zirconium titanium nitride (ZrTi2N3) (Immm), (001) surface, 18.6 Å slab by LDA (remark: doubtful: it includes the strain energy of another functional's geometry) => surface energy 3.2 J/m²
Ga4AlN3P2 (Cm), carbon dopant on a nitrogen site (next to 3 Al and 1 Ga), 1 in every 9 substituted by PBEsol => cell length a 5.875 Å, lattice parameter b 3.392 Å, cell parameter along the c axis 14.47 Å, ⟨d⟩ from the doped site to its 4 NNs 2.001 Å, relative variation of the volume per atom -0.468 %
tin platinum selenide (SnPtSe4) (P-3m1), gallium dopant on a tin site, 1 in every 4 substituted by vdW-DF-C09 (remark: doubtful: it includes the strain energy of another functional's geometry) => substitution energy -0.2 eV
SrPbBr2I2 (C2/m), 2D slab, 1L by PBE+D3(BJ) => electron affinity 3.8 eV
aluminum scandium indium nitride (AlSc2InN4) (I4/mmm), silicon dopant on a nitrogen site (next to 1 Al, 1 In and 4 Sc), 1 in every 16 substituted by SevenNet-0 (machine-learned potential) => substitution energy 6.1 eV
indium aluminum arsenide (InAl2As3) (Imm2), (010) surface, 12.4 Å slab by PET-OMat-S (machine-learned potential) => surface energy 0.7 J/m²
(001)-oriented B20 CoSi surface, 11.0 Å slab by LAK => calculated electronic band gap 0.0 eV
Li2AgAl (F-43m), (110) surface, 4.4 Å film by PBE => density of electronic states g(E) within roughly 0.2 eV on either side of the Fermi level 0.322 states/eV per atom
Ti3Al (P63/mmc), under -2.25% of biaxial strain in the (0001) plane by r²SCAN => calculated energy gap between occupied and unoccupied states 0.000 eV
HfZrSi2O8 (Cm), vanadium dopant on a silicon site (site 2 of 2), V doping level: 12.5% by LDA+U => cell spin magnetic moment 1.002 Bohr magnetons, largest on-site spin moment 0.975 Bohr magnetons
rhombohedral WS2, 2D slab, 3 layers thick by LDA (remark: doubtful) => IP 5.1 eV; vs lab value: WS2 (R3m): ionisation energy 5.74 eV (film, 1 layer)
GeSc2Te4 (I-4m2), (100) surface, 14.6 Å film by PBEsol => surface energy 0.3 J/m²